DFT results

PBE run on ordered Ge0.5Si0.5O2 [P2_1/c], -2.4% (010) biaxial strain finished: directionally averaged hole effective mass (harmonic mean) = 1.462 mₑ, E(ε) − E(0) = 14.97 meV/atom, average in-plane stress (tensile positive) = -11.29 GPa
r2SCAN run on AlYO3 [P3m1] finished: directionally averaged hole effective mass (harmonic mean) = 1.373 mₑ
PBEsol run on rubidium hydrogen sulphate (RbHSO4) [P2_1/c] finished: VRH shear modulus G = 7.25 GPa, Young's modulus (Voigt–Reuss–Hill average) = 18.78 GPa, Poisson's ratio from the Hill-averaged bulk and shear moduli = 0.296, isotropic aggregate VP = 2.908 km/s, transverse wave speed cT in a polycrystalline solid = 1.565 km/s
PBE0@PBE run on ordered AlAs0.5Sb0.5 [R3m], +1.6% (10-10) biaxial strain finished: calculated energy band gap = 1.50 eV
GLLB-SC run on Li2O [Fm-3m] finished: calculated minimum vertical band gap = 9.295 eV
PET-MAD-S 1.6 (machine-learned potential) run on hafnium(III) nitride (HfN) [P-6m2] finished: relative energy (rocksalt phase = 0) = 356.2 meV/atom
PBE+D3(BJ) run on B4N3As [P-6m2], in the B4N3P lattice finished: avg. NN distance rNN = 1.572 Å, mean As-site bond distance (CN = 3) = 1.572 Å
PBEsol run on Au2CuSn3 [C2/m], -1.2% biaxial strain in the (100) plane finished: atomic volume = 20.8 Å^3/atom
SevenNet-l3i5 (machine-learned potential) run on Pb2NbZrO6 [P4/mmm], on the lattice of Pb2NbTiO6 (remark: without LO-TO splitting) finished: maximum zone-center phonon frequency (no LO-TO splitting) = 771 1/cm
PBE run on CoPd [Pm-3m] finished: atomic volume = 13.5 Å^3/atom
PET-MAD-S 1.6 (machine-learned potential) run on scheelite-type hafnium germanate finished: bulk modulus K = 237 GPa [measured: bulk modulus 242 GPa (high-pressure angle-dispersive powder X-ray diffraction)]
PBEsol run on ordered Ta0.5Nb0.5Sb [Imm2], +0.8% (100) biaxial strain finished: atomic volume = 20.7 Å^3/atom
PBE run on In2CTe [R-3m] finished: length of lattice vector a = 3.692 Å, c = 21.28 Å, density ρ = 7.321 g/cm³, avg. NN distance rNN = 2.629 Å, d_min(In–first shell) = 2.450 Å, d_max from In to its first coordination shell = 2.450 Å
MACE-MPA-0 (machine-learned potential) run on HfTaC2 [P4/mmm] (remark: without LO-TO splitting) finished: maximum zone-center phonon frequency (no LO-TO splitting) = 638 1/cm
PBE run on TiBiSc2O6 [R32], under an applied pressure of 4 GPa finished: (V − V0)/V0 = -3.193 %
r2SCAN run on NaFeNb2O6 [P4/mmm], under an applied pressure of 5 GPa (remark: doubtful: the cells may be in different spin or electronic states, so their differences needn't come from the stated change) finished: N(E) within ~0.2 eV of EF = 0.442 states/eV per atom, electron spin polarization in an energy window around EF = -67.74 %, highest spin moment of any atom = 3.283 μB
PBE run on c-boron monophosphide (remark: without LO-TO splitting) finished: maximum zone-center phonon frequency (no LO-TO splitting) = 800 1/cm [measured: highest zone-centre phonon 794 cm⁻¹ (zinc blende, 300 K, Raman scattering)]
PBEsol run on InGa3As2Sb2 [Cmm2], (001) biaxial strain, ε∥ = +2%, ε⊥ = 0 finished: calculated energy band gap = 0.00 eV
r2SCAN run on ZrGe2SiS8 [Imm2], under an applied pressure of 4 GPa finished: N(E) within ~0.4 eV of EF = 0.196 states/eV per atom
r2SCAN+D3(BJ) run on ScCu2InO4 [P-3m1] finished: calculated energy band gap = 1.09 eV
LDA run on MgSiSb2 [Pna2_1] finished: calculated energy band gap = 0.80 eV
PBE run on Li2MgSi2O6 [R-3], under an applied pressure of 12 GPa finished: directionally averaged hole effective mass (harmonic mean) = 2.027 mₑ
PBE run on Ni5Pd3 [I4/mmm], +1% (001) biaxial strain finished: length of lattice vector a = 5.351 Å, c = 7.167 Å, density ρ = 9.916 g/cm³, avg. NN distance rNN = 2.606 Å, d_min(Pd–first shell) = 2.606 Å, d_max from Pd to its first coordination shell = 2.676 Å
HSE06 run on cubic GeTiO3 finished: calculated minimum vertical band gap = 3.167 eV
AM05 run on Ga2Al3As4Sb [R3m] (remark: doubtful: it includes the strain energy of another functional's geometry) finished: E_f = -0.31 eV atom⁻¹
PBE run on Sr2Zr2O3Se3 [Pmmm] finished: directionally averaged hole effective mass (harmonic mean) = 0.515 mₑ
LDA run on chromic anhydride (CrO3) [Ama2], uniaxial [100] strain of +2% (remark: doubtful) finished: electron effective mass = 4.83 mₑ
MACE-MPA-0 (machine-learned potential) run on ordered Al0.5In1.5O3 [R3] finished: elastic stiffness coefficient c44 = 71.90 GPa, Poisson's ratio from the Hill-averaged bulk and shear moduli = 0.301, isotropic aggregate VP = 6.383 km/s, transverse wave speed cT in a polycrystalline solid = 3.403 km/s, Debye temperature derived from elastic moduli = 495.8 K
r2SCAN run on Hg3Cd3STe5 [Pmmm] finished: N(E) within ~0.4 eV of EF = 0.321 states/eV per atom
PET-OMat-S (machine-learned potential) run on CsCl-type cobalt monoaluminide, in the CoFe lattice finished: VRH shear modulus G = 105.3 GPa, Young's modulus (Voigt–Reuss–Hill average) = 265.4 GPa, elastic stiffness coefficient c11 = 271.6 GPa, elastic stiffness coefficient c12 = 140.2 GPa, elastic stiffness coefficient c44 = 144.6 GPa [measured: unstrained CoAl (Pm-3m): Young's modulus 300 GPa]
PET-OMat-S (machine-learned potential) run on Sr2TiNbO6 [P4/mmm], (110) biaxial strain, ε∥ = +1.6%, ε⊥ = 0 finished: E(ε) − E(0) = 7.961 meV/atom, average in-plane stress (tensile positive) = 5.905 GPa
PBE run on tetragonal trizinc diphosphide, -0.8% (001) biaxial strain finished: atomic volume = 18.7 Å^3/atom [measured: unstrained Zn3P2 (P42/nmc): volume 18.59 Å³/atom (diffraction)]